Computed values

crystal, space group, theory, formation energy [eV/atom], measured
FeB-type YPt, Pnma, "PET-MAD (a learned potential that was trained on r2SCAN), at its own relaxed structure and not DFT's", -1.36, "formation enthalpy -208 kJ/mol, or -1.078 eV/atom (powder, direct synthesis calorimetry at 1473 K)"
Ba5In4Te4S7, Imm2, r2SCAN+D4, -1.57, -
double perovskite Sr2YbNbO6, -, revPBE, -2.78, -
KCl, -, LDA, -2.14, formation enthalpy -436.75 kJ/mol (298.15 K)
BaSnS2, P2_1/c, HSE06+D3, -1.53, -
BiCdO2Cl, P2_1/m, vdW-DF2, -1.39, -
diaspore (AlO(OH)), Pnma, LDA, -2.68, "formation enthalpy -2000 kJ/mol for Al2O3(H2O) (diaspore, 298 K)"
C14 ZrAl2, P63/mmc, GGA-PBE, -0.54, "formation enthalpy -169 kJ/mol (give or take 0.023, at 298 K, by solution calorimetry)"
D03 Fe3Ga, -, GGA-PBE, -0.09, -
Mg2Cu, Fddd, HSE06, -0.11, "formation enthalpy -29.5 kJ/mol (orthorhombic, 298 K)"
RbSb, P2_12_12_1, r2SCAN+rVV10, -0.57, "formation enthalpy -100 kJ/mol (298.15 K, National Bureau of Standards selected value)"
TbPO4, I4_1/amd, vdW-DF-cx, -3.14, "formation enthalpy -1969 kJ/mol (powder, 298.15 K, oxide-melt solution calorimetry)"